Computed values

Calculations on Ni2CoCuSn4 in P-3m1 (on the lattice of Ni2AuCuSn4) with SCAN+rVV10 yield a calculated bandgap energy of 0.00 eV.

With N12, we obtain for orthorhombic digallium pentatelluride in Cmc2$_{1}$ a calculated bandgap energy of 0.83 eV. As measured, Ga2Te5 (I4/m) has a smallest direct gap of 1.36 eV (film, optical absorption corrected for scattering).

Calculations on triclinic C$_{4}$N$_{5}$S$_{3}$ in P$\bar{1}$ (P = 4.5 GPa) with HSE12s yield a calculated bandgap energy of 0.00 eV.

With hybrid DFT (HSE06), we obtain for tetragonal Nb$_{3}$Ru$_{4}$Ti in I4/mmm (in the Nb$_{3}$Ru$_{4}$Cu lattice) a calculated bandgap energy of 0.00 eV.

With DFT (r2SCAN), we obtain for rhombohedral Na$_{5}$InF$_{8}$ in R$\bar{3}$m (R$\bar{3}$m before relaxation) a calculated bandgap energy of 5.30 eV.

With mBEEF, we obtain for rhombohedral Ir$_{4}$As$_{4}$Te$_{3}$Se in R3 a calculated bandgap energy of 0.91 eV.

Calculations on monoclinic AuAg$_{2}$Sb$_{4}$ in C2/m with hybrid DFT (HSE06) yield a calculated bandgap energy of 0.00 eV.

Calculations on rhombohedral ScInS$_{2}$ in R$\bar{3}$m with DFT-PBEsol yield a calculated bandgap energy of 0.23 eV.